First-principles data

[PBEsol] LaAl3 [Pm-3m]: energy of formation = -0.31 eV/atom; vs lab value: LaAl3 (P63/mmc): formation enthalpy -176 kJ/mol (powder, direct calorimetry)
[rMS-RPBEl] hcp Co [P63/mmc], +1.5% shear strain between [1-100] and [0001]: net moment = 1.67 μB/atom; vs lab value: unstrained Co (hcp, P63/mmc): saturation moment per atom 1.71 μB
[r2SCAN] SrCaO4 [C2], -3% biaxial strain in the (001) plane (remark: without LO-TO splitting): top optical phonon = 914 cm-1
[r²SCAN+D3(BJ)] K2NiF4-type Ca2SiO4 [I4/mmm]: static permittivity = 14.2
[PBEsol] Cu4SnGeS6 [Cm, #8], +1% biaxial strain parallel to (100): volume = 19.0 Å³/atom
[CHGNet 0.3.0 (machine-learned potential)] molybdenum trisulphide [Imma, #74], -1% biaxial strain parallel to (001) (remark: without LO-TO splitting): top optical phonon = 508 cm-1
[PBEsol] yttrium molybdenum nitride YMoN3 [Cmcm, #63]: mean electron mass = 0.74 m_e
[r2SCAN] B20 PtAl, -0.8% biaxial strain parallel to (111): lattice constant a = 4.865 Å, density = 12.81 g/cm³, mean distance to the nearest neighbour = 2.591 Å, shortest distance from Al to its first shell of neighbours = 2.588 Å, longest distance from Al to its first shell of neighbours = 2.641 Å, strain normal to the (111) plane = 0.777 %; vs lab value: unstrained PtAl (B20, P213): a = 4.855 Å; unstrained PtAl (P213): density 12.8 g/cm³ (X-ray)
[r2SCAN] magnesium orthogermanate [Imma, #74]: computed smallest direct gap = 3.970 eV; vs lab value: Mg2GeO4 (spinel, Fd-3m): optical gap 5.1 eV (film, spectroscopic ellipsometry)
[PBEsol] In5AlAs3Bi3 [P3m1, #156], ε_[11-20] = -3%, uniaxial: lowest optical phonon at the zone centre (negative if imaginary) = 16.76 cm⁻¹
[r²SCAN+D3(BJ)] cadmium hafnium oxide Cd6HfO8 [Fm-3m, #225]: lowest optical phonon at the zone centre (negative if imaginary) = 57.39 cm⁻¹, birefringence (extraordinary less ordinary index) = 0.000
[Tersoff (force field)] 3C-silicon carbide: energy relative to the P63mc structure = 0.00 meV/atom
[vdW-DF2] Sr2In2Si2PN5 [P1] (remark: doubtful): hole mass (harmonic mean over directions) = 1.807 m_e
[PBEsol+DMFT] Mn4HgSTe4 [R3m, #160], in the Mg4HgSTe4 lattice: largest lasting moment of a d shell in the paramagnet = 4.863 μB, largest instantaneous moment of a d shell = 4.877 μB
[HSE12] intermetallic TaPt3 [Pm-3m, #221]: density of states within about 0.2 eV of the Fermi level = 0.863 states/eV per atom, mean Fermi velocity = 3.516 10⁵ m/s
[r2SCAN] intermetallic Zn3Al2 [I4/mmm, #139]: volume = 15.1 Å³/atom
[r2SCAN] zinc monoarsenide [Pbca, #61] (remark: without LO-TO splitting): top optical phonon = 260 cm-1
[PET-MAD-S 1.6 (machine-learned potential)] magnesium scandium oxide MgSc2O4 [Fd-3m, #227]: mean lattice thermal conductivity at 300 K = 23.69 W/(m K), mean lattice thermal conductivity at 300 K with a single isotope of each element = 23.91 W/(m K)
[HSE06] Al2S2Se [Imm2, #44]: mean electron mass = 0.39 m_e
[BLYP] sodium peroxide [P42/mnm, #136]: volume = 16.3 Å³/atom; vs lab value: NaO (P-62m): volume 12.48 Å³/atom (diffraction)
[SevenNet-l3i5 (machine-learned potential)] Mn2OsC6As6 [P-31m, #162]: energy of formation = 1.33 eV/atom
[HSE06] ordered In0.8Al0.2N [Imm2, #44], ε_[010] = +2.4%, uniaxial: volume = 14.4 Å³/atom
[HISS] Sr3Ca2ZnN3Cl3 [Cm, #8]: computed band gap = 3.70 eV
[WC] intermetallic Ta2MnFeRu4 [I4/mmm, #139]: net moment = 0.93 μB/atom